When Nb3V2Ge (Cmmm) is calculated with r2SCAN meta-GGA, the density of states within about 0.4 eV of the Fermi level is 0.977 states/eV per atom, the highest zone-centre vibration of the computed cell is 277.8 cm⁻¹ and the energy of mixing from V5Ge and Nb5Ge in the Cmmm structure is 49.89 meV/atom.
We ran HSE06 hybrid DFT on Mg3SeTe3Zn (Cm, #8) (under biaxial strain of -1.5% in the (100) plane) and found that its lowest optical phonon at the zone centre (negative if imaginary) is 41.49 cm⁻¹.
We ran DFT (PBEsol) on CaIn2Sn8Sr (C2/m, #12) and found that its mean distance from Sr to its 14 nearest neighbours is 3.573 Å and its mean distance from Ca to its 14 nearest neighbours is 3.560 Å.
We ran r2SCAN meta-GGA on Zr2Au3 (P4/nmm) and found that its volume is 19.2 Å³ per atom.
When GaIn5P4Sb2 (C222, #21) is calculated with r2SCAN meta-GGA, the lowest optical phonon at the zone centre (negative if imaginary) is 46.69 cm⁻¹.
When KAgSe (P4/nmm) is calculated with HSE06 hybrid DFT, the volume is 26.5 Å³ per atom. In experiments on KAgSe (P4/nmm), the volume is 25.84 Å³/atom (diffraction).
We ran MACE-MPA-0 (machine-learned potential) on ordered GaP0.6As0.4 (Cm, #8) (at 2 GPa) and found that its volume is 21.4 Å³ per atom.
We ran DFT-LDA on AgLi2NaS4Sr2 (Cm, #8) (remark: doubtful: it includes the strain energy of another functional's geometry) and found that its energy of mixing from NaLi3Sr2S4 and NaAg3Sr2S4 in the Cm structure is -2.942 meV/atom.
We ran BEEF-vdW on O10Ta3V (P1, #1) (remark: doubtful) and found that its mean electron mass is 5.33 electron masses.
When Zr2Cu2GeSiSb2 (P-4m2) is calculated with r2SCAN meta-GGA, the volume is 18.5 Å³ per atom.
We ran HSE06 hybrid DFT on HgNiSi2Y (I-4m2, #119) and found that its lowest optical phonon at the zone centre (negative if imaginary) is 82.11 cm⁻¹.
We ran MACE-MPA-0 (machine-learned potential) on SrMgO4 (C2) and found that its volume is 12.7 Å³ per atom.
We ran GAM on Ga2SbTe4 (I4/m, #87) and found that its lowest optical phonon at the zone centre (negative if imaginary) is -80.58 cm⁻¹.
When Al2GaInSb4 (P-42m, #111) is calculated with evGW0@r2SCAN, the computed band gap is 1.04 eV.
We ran r2SCAN meta-GGA on CsIO6Si (P312, #149) (remark: without LO-TO splitting) and found that its top optical phonon is 769 cm⁻¹.
When CdKLiS2 (P3m1, #156) is calculated with DFT (PBEsol), the mean electron mass is 0.21 electron masses.
We ran r2SCAN meta-GGA on Cd2PbS2Te (Imm2, #44) (remark: without LO-TO splitting) and found that its top optical phonon is 290 cm⁻¹.
When MgGa4O7 (C2/c) is calculated with GFN1-xTB (tight binding), the lowest optical phonon at the zone centre (negative if imaginary) is -65.78 cm⁻¹.
We ran r2SCAN+D3(BJ)-ATM+SOC on Ta3Nb5Au2 (Amm2) and found that its density of states within about 0.2 eV of the Fermi level is 0.899 states/eV per atom.
We ran r2SCAN meta-GGA on SnCdHg3S5 (R3m) and found that its volume is 27.3 Å³ per atom.
We ran DFT-LDA on Cu3PS4 (I-42m, #121) and found that its mean electron mass is 0.52 electron masses.
We ran DFT (PBEsol) on Mg2Se2Te5Zn5 (R3m, #160) and found that its hole mass (harmonic mean over directions) is 0.257 m_e.
We ran DFT (PBEsol) on CuPdSb2 (P-3m1, #164) and found that its lowest optical phonon at the zone centre (negative if imaginary) is 93.05 cm⁻¹, its resistivity from phonons at 300 K (in the basal plane) is 10.95 μΩ cm, its resistivity from phonons at 300 K (along c) is 15.32 μΩ cm, its electron-phonon coupling constant λ is 0.456 and its electrons' mean free path at 300 K is 9.084 nm.
We ran MACE-MPA-0 (machine-learned potential) on Al2Fe7 (P-3m1, #164) (under biaxial strain of +2.4% in the (0001) plane) and found that its energy relative to the unstrained cell is 15.55 meV/atom and its mean in-plane stress, positive in tension is 8.322 GPa.